Computed values

Zr8AlIn (P4/m) | r²SCAN+SOC | volume: 22.2 Å³ per atom
Cs3RbAu2P2 (Pm) | HSE06 | volume: 35.0 Å³ per atom
tetragonal TaPd2Al (P4/mmm), -1% equibiaxial strain in (001) | MS0 | volume: 14.7 Å³ per atom
tetragonal AgBGeO4 (I-4) | PBEsol | volume: 11.5 Å³ per atom
CsPdO6Cl (P312) | HSE06 | volume: 15.2 Å³ per atom
rhombohedral BSb (R-3m) | PBEsol | volume: 18.3 Å³ per atom
monoclinic MgSnP2O8 (C2/m), -1% equibiaxial strain in (100) | SevenNet-0 (machine-learned potential) | volume: 11.8 Å³ per atom
pyrite-type PtP2 | r2SCAN | volume: 15.6 Å³ per atom [experiment: volume = 15.40 Å³/atom (diffraction)]
tetragonal Zr2PdIn (P4/mmm) | r2SCAN | volume: 20.1 Å³ per atom
monoclinic ScGaBi2S6 (Pm) | r2SCAN | volume: 25.1 Å³ per atom
Ta5Sn (Cmmm) | PBEsol | volume: 18.1 Å³ per atom
D022 VNi3, +1.5% equibiaxial strain in (001) | r²SCAN+rVV10 | volume: 10.9 Å³ per atom [experiment: unstrained VNi3 (I4/mmm): volume = 11.14 Å³/atom (diffraction)]
rutile SnO2 (P4_2/mnm), -3% [110] uniaxial strain | rigid-ion Morse (force field) | volume: 11.7 Å³ per atom [experiment: unstrained SnO2 (P42/mnm): volume = 11.91 Å³/atom (diffraction)]
tetragonal Au2InGaTe4 (I-42m) | SCAN | volume: 30.6 Å³ per atom
rhombohedral In5N2P2Sb (R3m) | r²SCAN+SOC | volume: 22.9 Å³ per atom
monoclinic Pt4Ni (C2/m) | optPBE-vdW | volume: 15.1 Å³ per atom
tetragonal SnSi4C5 (I-4) | PET-OMAD-S (machine-learned potential) | volume: 11.3 Å³ per atom
ZnCd3Te4 (Amm2) | vdW-DF2 | volume: 37.6 Å³ per atom
rhombohedral MgCdS2 (R3m), -1.5% equibiaxial strain in (0001) | PBEsol+D3(BJ) | volume: 22.9 Å³ per atom
InAl3Te4 (P63mc) | r²SCAN+D3(BJ) | volume: 32.3 Å³ per atom
tetragonal ScInN2 (P-4m2) | SCAN+rVV10 | volume: 14.9 Å³ per atom
L10 VPt | TM | volume: 13.9 Å³ per atom [experiment: volume = 14.08 Å³/atom (diffraction)]
C15 NbCr2 (Fd-3m), -0.8% uniaxial strain along [001] | HSE06 | volume: 13.5 Å³ per atom [experiment: unstrained NbCr2 (Fd-3m): volume = 14.13 Å³/atom (diffraction)]
AlB2-type VB2 (P6/mmm) | PET-MAD-S 1.6 (machine-learned potential) | volume: 7.7 Å³ per atom [experiment: volume = 7.82 Å³/atom (diffraction)]
trigonal BaPbBO3Br (P3), +2.4% equibiaxial strain in (0001) | r2SCAN | volume: 23.7 Å³ per atom
CoSb2-type IrN2, -1.5% [100] uniaxial strain | PBEsol | volume: 9.0 Å³ per atom
Cs2AuAs (Cmcm), +1.5% biaxial strain in the (001) plane | LDA (remark: doubtful: it relaxed to a cell whose proportions differ from the given one's by over 8%) | volume: 32.5 Å³ per atom
trigonal GaAl2P3 (P3m1) | LDA | volume: 20.1 Å³ per atom
rhombohedral AlB4N3P2 (R3m), -3% equibiaxial strain in (0001) | PBEsol | volume: 8.6 Å³ per atom
Ti2V3C4 (C2/m), at 12 GPa | SOGGA | volume: 9.5 Å³ per atom
Au2S (Pn-3m), at 2 GPa | r2SCAN | volume: 23.9 Å³ per atom [experiment: Au2S (Pn-3m) at ambient pressure: volume = 21.09 Å³/atom (diffraction)]
orthorhombic Zr4PdAu (Cmmm) | r2SCAN | volume: 20.6 Å³ per atom